Calculated properties

DFT-r2SCAN gives Zn₂CoMn (I4/mmm) a ΔH_f of -0.13 eV per atom.
Boltzmann equation in r²SCAN+rVV10, with Hg's mass set to 24.3 gives ZnCdHg₂Se₄ (I4̄2m) (temperature: 300, mass of: Hg, mass: 24.3) an average phonon linewidth-to-frequency ratio at room temperature from the r2SCAN Boltzmann transport equation with the mass of one element modified of 8.37 %.
DFT-r2SCAN gives the (112̄0) HgMg₂Se₃ surface (P3m1) a surface formation energy of 0.41 J/m².
DFT-r2SCAN gives Ga₂SrO₄ (C2) a magnetic moment of 0.00 μB/atom.
HSE06+D3 gives Mo₃WSe₂S₆ (P6̄m2) a mean atomic volume of 17.2 Å3/atom.
DFT-r2SCAN gives Al₅Ga₂ (C2/m) a magnetic moment of 0.00 μB/atom.
DFT-r2SCAN gives T2-Al₂MgC₂ (P3̄m1) a mean atomic volume of 11.4 Å3/atom. As measured, it has a volume of 11.49 Å³/atom (298 K, diffraction).
DFT-HSE06 predicts that PbAgF₃ (Pnma) has a calculated minimum direct energy gap of 3.73 eV.
r²SCAN+rVV10 predicts that Th₆Rb₁₂Se₁₉ (Cm) has a ΔH_f of -1.75 eV per atom.
r²SCAN+rVV10 gives Pr₂O₂Se (P3̄m1) (remark: 4f moments left out) a magnetic moment of 0.00 μB/atom.
DFT-HSE06 gives Ag₃B₅O₉ (C2) a calculated band-gap energy of 3.79 eV.
Boltzmann equation in PET-MAD, on a structure that the potential relaxed and DFT didn't gives Pt₄SrGe₆P₆ (R3̄) (temperature: 300) a mean lattice thermal conductivity κ_L at room temperature (BTE, machine learning potential) of 13.88 W m⁻¹ K⁻¹, a lattice contribution to the thermal conductivity at room temperature, maximum over all directions (Boltzmann transport, machine-learnt potential) of 14.24 W m⁻¹ K⁻¹, a κ_L along the lowest-κ direction at room temperature (MLIP, BTE) of 13.70 W m⁻¹ K⁻¹, a κ_L,max/κ_L,min at room temperature (MLIP, BTE) of 1.04, an average lattice thermal conductivity without isotope scattering at room temperature from the Boltzmann transport equation with a machine-learned interatomic potential of 14.15 W m⁻¹ K⁻¹ and an average phonon linewidth as a percentage of frequency at room temperature from a BTE calculation with a machine learning potential (MLP) of 0.41 %.
PBE0 gives TiZr₃Sr₈Ge₄O₂₄ (Pm3̄m) a high-frequency dielectric constant of 4.00, a min ω_opt(Γ) of -81 cm⁻¹ and a highest Γ-point phonon frequency including LO–TO splitting of 866 cm⁻¹.
PBEsol, with the gap widened to HSE06's predicts that YKTe₂ (R3̄m) (carriers: electrons) has an electronic part of the relative permittivity after widening the bandgap to that of HSE06 of 6.2 and a static dielectric constant ε_0 with a scissor correction to the HSE06 gap of 14.3.
DFT-r2SCAN predicts that the (105) surface of Mn3Co4Ge (I4/mmm) has a surface formation energy of 2.33 J/m².
an independent-particle absorption spectrum (r²SCAN, shifted to HSE06's gap) gives GaPHI (P3m1) a calculated blueshift of the optical absorption onset from the electronic band gap of 1.31 eV, a double refraction for 589 nm light of 0.040 and a RI at 589 nm of 2.56.
DFT-r2SCAN predicts that Al₃Ga₉Sc₇Y₉La₃SbO₄₈ (R3) has a calculated minimum direct energy gap of 2.30 eV.
DFT-r2SCAN predicts that ScAgTe₂ (R3̄m) has a bulk modulus K of 55 GPa.
phonons alone in r²SCAN, at 300 K gives Mo₄N₃ (Imm2) an electronic mean free path ℓ at room temperature from r²SCAN, with any spin–orbit coupling correction included of 2.9 nm and a phonon contribution to the electrical resistivity at room temperature at the r2SCAN level, with any spin-orbit coupling (SOC) correction included of 50.14 μΩ-cm.
DFT-r2SCAN predicts that CoTa₄Si (Cmmm) has an E_hull (compound itself excluded from the hull) of 39 meV/atom.
HSE06+D3 predicts that HgCu₂SiTe₄ (I4̄2m) has a calculated band-gap energy of 0.95 eV.
DFT-r2SCAN predicts that the (211) Mo₃Ta surface (Fm3̄m) has a work function of 3.98 eV.
DFT-HSE06 gives Cs2TlInAs2 (Ibam) a calculated minimum direct energy gap of 1.06 eV and a calculated band gap including spin-orbit coupling of 0.47 eV.
DFT-HSE06 predicts that α-PtO₂ (P3̄m1) has a calculated minimum direct energy gap of 3.51 eV.
DFT-r2SCAN gives BiNa₃Sb₂Se₆ (P1̄) a magnetic moment of 0.00 μB/atom.
Boltzmann equation in PET-OMat, on a structure that the potential relaxed and DFT didn't predicts that CrTaO4 (C2/m) (temperature: 300) has a mean lattice thermal conductivity κ_L at room temperature (BTE, machine learning potential) of 20.00 W m⁻¹ K⁻¹, a lattice contribution to the thermal conductivity at room temperature, maximum over all directions (Boltzmann transport, machine-learnt potential) of 28.22 W m⁻¹ K⁻¹, a κ_L along the lowest-κ direction at room temperature (MLIP, BTE) of 15.45 W m⁻¹ K⁻¹, a κ_L,max/κ_L,min at room temperature (MLIP, BTE) of 1.83, an average lattice thermal conductivity without isotope scattering at room temperature from the Boltzmann transport equation with a machine-learned interatomic potential of 20.04 W m⁻¹ K⁻¹ and an average phonon linewidth as a percentage of frequency at room temperature from a BTE calculation with a machine learning potential (MLP) of 1.00 %.
r²SCAN+rVV10 gives AgRe₂B₃ (P3̄m1) a ΔH_f of -0.30 eV per atom.
DFT-r2SCAN gives GeSiO₄ (Cmmm) (temperature: 300) a r2SCAN Boltzmann-transport lattice thermal conductivity κ_l along the best-conducting direction at room temperature of 68.05 W m⁻¹ K⁻¹, a κ_L (avg., isotopically pure, 300 K, r2SCAN-BTE) of 54.76 W m⁻¹ K⁻¹, a r2SCAN BTE 4ph share of heat-carrying phonon scattering at room temperature of 2.3 %, a phonon mean free path at which the normalized cumulative κ_L reaches 0.5 (BTE with r2SCAN, T = 300 K) of 64.1 nm, a lattice contribution to the thermal conductivity along a at room temperature (Boltzmann transport, r2SCAN functional) of 40.56 W m⁻¹ K⁻¹ and a r2SCAN lattice thermal conductivity κ_L in the b direction at room temperature from the phonon Boltzmann equation of 48.32 W m⁻¹ K⁻¹.
DFT-r2SCAN predicts that the (111) surface of Ni2BeAl (Fm-3m) (no spin) has a surface formation energy of 2.34 J/m².
DFT-PBEsol predicts that MnFeAl4N6 (R3m) (wavelength: 555, thickness: 200) has a b* (yellowness/blueness) of 10, a C* of 10, a flat-surface solar absorptance of 57 %, a visible light transmittance of a film 200 nm thick of 0.00 %, an energy width of the hyperbolic regime of 0.03 eV and a reflectivity difference ΔR between polarisations at λ = 555 nm of 24 points.
DFT-r2SCAN predicts that Ga₉Zn₃O₁₆ (P4̄m2) has a calculated density of 6.12 g/cm³, an E_hull (compound itself excluded from the hull) of 43 meV/atom, a cohesion energy of 4.66 eV per atom and a N(E_F) of 0.04 per eV per atom.
DFT-r2SCAN predicts that MgK₂Sb (P4/nmm) has a minimum directional plasma frequency of 0.51 eV, a highest Drude plasma frequency along any direction of 2.67 eV, a Drude plasma frequency for E ∥ a of 2.67 eV, an unscreened plasma frequency along b of 2.67 eV, a Drude plasma frequency for E ∥ c of 0.51 eV and a Fermi velocity (RMS average) of 5.50 10⁵ m/s.